Computed values

## VCrMnGe [F-43m], (110) surface, 4.1 Å film
r²SCAN results
remark: doubtful
calculated band gap: 0.00 eV

## Nb5W4Mo [P4/mmm], (101) surface plane, film thickness 12.6 Å
PBEsol results
calculated band gap: 0.00 eV

## EuFe2P2 [I4/mmm], (101) surface plane, film thickness 3.5 Å
HSE06 results
calculated band gap: 0.00 eV
observed: bulk EuFe2P2 (I4/mmm): band gap = 0 eV (metallic, no gap)

## strontium trisulfide (SrS3), (100) film, thickness: approx. 13 Å
HSE06 results
calculated band gap: 2.34 eV

## CaCoSi [P4/nmm]
PBEsol results
calculated band gap: 0.00 eV

## Fr2Se3 [Cmc21], (110) surface plane, film thickness 19.5 Å
PBEsol results
calculated band gap: 0.84 eV

## CoTi2Ge2 [P4/mbm], (100) surface plane, film thickness 12.1 Å
SOGGA results
calculated band gap: 0.00 eV

## Ca2Mg5Y [I4/mmm], (100) surface, 13.3 Å film
LDA results
calculated band gap: 0.00 eV

## Ni5Al [P-62m], (10-10) surface plane, film thickness 3.7 Å
LDA results
calculated band gap: 0.00 eV

## In2Al2GaAs4Sb [Imm2]
WC results
calculated band gap: 0.40 eV

## CdHg4S4Se [Imm2]
M06-2X results
calculated band gap: 2.69 eV

## Cs2TeCl4I2 [I4/mmm]
RS-DDH results
calculated band gap: 3.37 eV